First-principles data

compound & space group & system & theory & remark & computed E_gap [eV] & experimental value \\
\hline
tetragonal Ba2SeH2 & I4/mmm & - & SCAN & - & 2.4 & - \\
C4H10N2S4 & P21/c & - & DFT (LDA) & - & 0.4 & - \\
bcc elemental tin & - & - & WC & - & 0.0 & Sn (α (gray tin), Fd-3m): band gap 0.0 eV (zero-gap) \\
trigonal Bi4SnS7 & P-3m1 & - & vdW-DF-cx & - & 0.4 & - \\
tetragonal CuNi2Ru3 & P4mm & (001) plane strained biaxially by -0.75% & EV93 & - & 0.0 & - \\
rhombohedral Ga2In5N7 & R3m & - & DFT-HSE06 & - & 0.9 & - \\
tetragonal Al5CoMn4 & P4/mmm & - & vdW-DF-C09 & - & 0.0 & - \\
rhombohedral Ga3Ni4Ge & R3 & - & DFT-HSE06 & - & 0.0 & - \\
orthorhombic NbTaZr2Ge2 & Immm & - & DFT (LDA) & - & 0.0 & - \\
In2AlP2As & P3m1 & - & DFT-PBEsol & - & 0.6 & - \\
tetragonal MnAu4Se4 & I-42m & in the Au4MnTe4 lattice & r2SCAN+rVV10 & - & 0.0 & - \\
GaAl4AsSb4 & Imm2 & at 4 GPa & TASK & - & 1.5 & - \\
rhombohedral barium zirconium oxide & R-3 & in the SrZrO3 lattice & DD-RSH-CAM & - & 7.0 & unstrained BaZrO3 (cubic perovskite, Pm-3m): band gap 5.3 eV \\
MgCdSeTe & R3m & -2% biaxial strain in the (10-10) plane & evGW0@PBEsol & - & 1.9 & - \\
chalcopyrite copper thiogallate & I-42d & - & evGW@r2SCAN & - & 2.1 & band gap 2.4 eV \\
BaCa2NP & P4/mmm & at 3 GPa & DFT-PBEsol & - & 0.0 & - \\
tetragonal ordered In0.2Sc0.8N & I4/m & +1.5% equibiaxial strain in (001), other strain components zero & PBE0 & - & 2.7 & - \\
Pb2Cd2SnSe5 & P1 & - & DFT-HSE06 & - & 0.8 & - \\
monoclinic In3PAs2 & Pm & ordered, space group Pm, 50% unlike pairs & HISS & doubtful: the k-mesh, or the interpolation on it, may be too coarse & 1.0 & In3PAs2 (alloy, F-43m): band gap 0.7 eV (0 K, transmission edge and photoluminescence) \\
Heusler GaMnCo2 & - & -2.4% strain along the [110] axis, no transverse cell relaxation & DFT-r2SCAN & - & 0.0 & unstrained GaMnCo2 (Fm-3m): band gap 0 eV (a metal, no gap) \\
hexagonal Zr5HfN6 & P-62m & - & r2SCAN+D3(BJ) & - & 0.0 & - \\
Sc2InS & R3m & - & r2SCAN+rVV10 & - & 0.0 & - \\
rhombohedral PbGaAlBr6 & R3 & uniaxial strain ε = +1% along [11-20] & HSE06+D3(BJ) & - & 3.6 & - \\
CoCuSn3 & P63mc & - & DFT-PBEsol & - & 0.0 & - \\
Mn2Ni2PdCu & I4/mmm & I4/mmm order with 56% unlike pairs & DFT-r2SCAN & - & 0.0 & - \\
monoclinic NaTe3 & C2/m & - & DFT-r2SCAN & - & 0.0 & - \\
Rb2CuCrCl6 & P-3m1 & spins 120° spiral & DFT (LDA) & - & 0.8 & - \\
NaIO3 & Pm-3m & - & DFT-HSE06 & - & 0.0 & - \\
K2AuCuSe2 & C2/m & - & DFT-HSE06 & - & 2.3 & - \\
tetragonal TaTi4C5 & I4/m & - & DFT (LDA) & - & 0.0 & - \\
tetragonal CuPt2Ta & P4/mmm & - & DFT-HSE06 & - & 0.0 & - \\
triclinic C4H5BrN2O & P-1 & (001) plane strained biaxially by -1% & r2SCANh & - & 4.9 & - \\